With r2SCAN, we obtain for hexagonal Cr1 O2 Sn1 (P6₃/mmc) (+1.5% equibiaxial strain in (112̄0), other strain components zero) (remark: without LO-TO splitting) a highest optical phonon frequency at Γ of 564 cm^-1. Calculations on tetragonal P1 Pd5 Zn1 (P4/mmm) with r2SCAN yield a density of electronic states g(E) within roughly 0.2 eV on either side of the Fermi level of 0.338 states/eV per atom. With mBEEF, we obtain for monoclinic Ga1 I4 Na1 Rb2 (P2/m) (under 4 GPa pressure) a cell volume per atom of 36.0 Å³/atom. Calculations on tetragonal Ba1 Mo2 O8 Pb1 (I4̄) with r2SCAN yield a heat of formation of -2.36 eV per atom. As measured, unstrained Ge1 O2 (phase not stated) has a static permittivity of 7.44 (in the basal plane, 298 K, infrared). With PBEsol, we obtain for orthorhombic Ge1 O2 (Pna2₁) (+0.5% [100] uniaxial strain) a static dielectric constant of 5.5. Calculations on rhombohedral Ge1 O6 Sn1 Zn2 (R3) with GW (G0W0@PBEsol) yield a calculated minimum direct band gap of 3.823 eV. With HSE06, we obtain for MgCo3Mn6O16 (P3m1) (remark: not the ground state; doubtful: it includes the strain energy of another functional's geometry) a mixing energy relative to Mg₂Mn₃O₈ and Co₂Mn₃O₈ in the P63mc structure of -51.82 meV/atom. In the lab, unstrained WP (Pnma) shows a band gap of 0 eV (a metal, no gap). With HSEsol, we obtain for orthorhombic WP (+2% [100] uniaxial strain, lateral dimensions fixed) a calculated bandgap of 0.00 eV. Calculations on tetragonal Ag3 Sc2 Zr1 (P4/mmm) (lattice parameters set to Sc₂ZrPd₃ values) with HSE06 yield a calculated bandgap of 0.00 eV. In the lab, Rb2O (Fm-3m) shows a volume of 25.52 Å³/atom (diffraction). Calculations on Rb2O (P-3m1) with SevenNet-l3i5 (machine-learned potential) yield a cell volume per atom of 35.9 Å³/atom. Calculations on monoclinic Ag2 B1 Ga1 Se2 Te2 (C2) with r2SCAN yield a cell volume per atom of 24.6 Å³/atom. With LDA, we obtain for monoclinic Br1 H1 I1 K1 (Pm) (remark: without LO-TO splitting) a highest optical phonon frequency at Γ of 1387 cm^-1.